Calculated properties

At the PBE+U level, GdPtAu₃B in P6/mmm shows a cell volume per atom of 18 Å3/atom.

According to DFT (PBEsol), hexagonal close-packed Al has a density of states within about 0.2 eV of the Fermi energy of 0.410 states/eV per atom.

At the LAK level, Al2PSb in R3m (at 2 GPa) shows a computed bandgap of 1.0 eV.

According to r2SCAN meta-GGA, Ba2TiRuO6 in P4/mmm has a magnetization M of 0.2 μ_B/atom.

According to DFT (PBE), wurtzite InSb has a cell volume per atom of 36 Å3/atom. In the lab, InSb (F-43m) shows a volume of 33.98 Å³/atom (diffraction).

At the MACE-MPA-0+D3(BJ) (machine-learned potential) level, ordered GaTe₀.₂₅Se₀.₅S₀.₂₅ in P3m1 shows a lowest optical phonon frequency at Γ (imaginary shown as negative) of 22.90 cm⁻¹.

At the r2SCAN meta-GGA level, a two-dimensional crystal of LaTe₃ shows a WF of 5.7 eV.

At the DFT-LDA level, Nb₂Mo₄IrPt in Pm shows a lowest optical phonon frequency at Γ (imaginary shown as negative) of 71.85 cm⁻¹.

According to GFN1-xTB (tight binding), ZrNi₆Si₆ in P6/mmm (+1.5% axial strain in the [0001] direction) has a ΔE vs. the undeformed cell of 2.185 meV atom⁻¹ and a σ (uniaxial, tension positive) of 2.736 GPa.

At the DFT-LDA level, Nb₄C₃N in Pm3̄m (remark: doubtful) shows a density of states within about 0.2 eV of the Fermi energy of 0.362 states/eV per atom.

According to r2SCAN meta-GGA, RhCo in R3̄m has a magnetization M of 1.4 μ_B/atom.

According to DFT (PBEsol), Li8VO6 in R-3 (remark: doubtful) has a density of states within about 0.4 eV of the Fermi energy of 0.242 states/eV per atom and a near-EF spin polarization of 99.92 %.

At the revPBE level, Mg in Im-3m shows a density of states within about 0.2 eV of the Fermi energy of 0.420 states/eV per atom and an average electron speed at the Fermi level of 11.60 10⁵ m/s.

According to BLYP, WB₂ in P6/mmm (using the MgB₂ cell parameters) has a computed bandgap of 0.0 eV. In experiments on unstrained WB2 (P63/mmc), the band gap is 0 eV (metallic, no gap).

At the DFT (PBE) level, α-Si₃N₄ (biaxially strained by -3% in the (0001) plane) shows a strain perpendicular to the (0001) plane of 1.829 %.

According to DFT (PBEsol), Sr₃CdPtO₆ in R3̄c (remark: doubtful: it includes the strain energy of another functional's geometry) has a ΔEf of -2.0 eV/atom.

At the r2SCAN meta-GGA level, ordered CdSe₀.₇₅Te₀.₂₅ in P3m1 (-1.5% axial strain in the [0001] direction) shows a lattice parameter along the a axis of 4.436 Å, a cell length c of 14.19 Å, a density ρ of 5.591 g/cm3, an avg. NN distance rNN of 2.670 Å, a min. Se–1NN distance of 2.644 Å and a largest Se–ligand distance in the first coordination shell of 2.678 Å.

At the DFT (PBEsol) level, CuZr in Cm shows a density of states within about 0.2 eV of the Fermi energy of 1.002 states/eV per atom.

At the revPBE level, Co₂NiAl in I4/mmm shows a density of states within about 0.2 eV of the Fermi energy of 1.196 states/eV per atom, an average electron speed at the Fermi level of 2.265 10⁵ m/s, a near-EF spin polarization of -70.63 % and a highest spin magnetic moment among all atomic sites of 1.359 μB.

At the DFT (PBE) level, Pb₂SnTiO₆ in P4mm (remark: doubtful: the cell is unstable against strain in DFT) shows a compression modulus of 93 GPa.

At the DFT (PBEsol) level, Co₃Au₃Sn₂ in P6̄m2 (biaxially strained by +3% in the (0001) plane) shows a density of states within about 0.2 eV of the Fermi energy of 1.085 states/eV per atom, a near-EF spin polarization of -56.79 %, a highest spin magnetic moment among all atomic sites of 1.117 μB, a ΔE vs. the undeformed cell of 10.81 meV atom⁻¹ and an average in-plane stress (σxx + σyy)/2 (tensile > 0) of 3.487 GPa.

At the DFT (PBEsol) level, beta-InGaO₃ (biaxially strained by -0.8% in the (001) plane) (remark: doubtful) shows a harmonic mean of the directional hole effective masses of 3.229 m0.

At the r2SCAN meta-GGA level, ordered In₀.₅Al₀.₅P₀.₂₅Sb₀.₇₅ in R3m (using the In₂Al₂AsSb₃ cell parameters) shows a density of states within about 0.2 eV of the Fermi energy of 0.029 states/eV per atom.

At the DFT (PBE) level, CoPt2Ni in Cmmm shows a magnetization M of 0.9 μ_B/atom.

According to HSE06@PBE, HfSnGe₂O₈ in I4̄ (-1.6% axial strain in the [001] direction) has a computed bandgap of 4.3 eV.

According to r2SCAN meta-GGA, Na2Sb4O11 in R-3c (+1% biaxial strain in the (10-10) plane) has a strain perpendicular to the (101̄0) plane of -0.897 %.

At the r²SCAN+rVV10 level, NbSbBr in P3m1 shows a density of states within about 0.2 eV of the Fermi energy of 0.618 states/eV per atom and an average electron speed at the Fermi level of 3.844 10⁵ m/s.

According to DFT (PBE), B2 MgAg in Pm3̄m has a cell volume per atom of 19 Å3/atom. In experiments on it, the volume is 18.16 Å³/atom (diffraction).

At the GW (G₀W₀@PBE) level, ordered Sc₀.₅Ga₀.₅N in P3m1 (using the ScInN₂ cell parameters) shows a computed bandgap of 1.8 eV.

At the DFT (PBE) level, PdNiAg2 in Pmmm (spins alternating (100) planes) shows a highest spin magnetic moment among all atomic sites of 0.002 μB and a total energy minus that of the run with ferromagnetic starting moments of 4.02 meV per Ni atom.

At the DFT (PBE) level, B₃N₂P in Imm2 shows a largest B–ligand distance in the first coordination shell of 1.669 Å.

According to EAM (force field), cubic Laves phase ZrMo₂ (+0.8% axial strain in the [110] direction) has a cell volume per atom of 18 Å3/atom. Measurements on unstrained ZrMo2 (Fd-3m) find a volume of 18.15 Å³/atom (diffraction).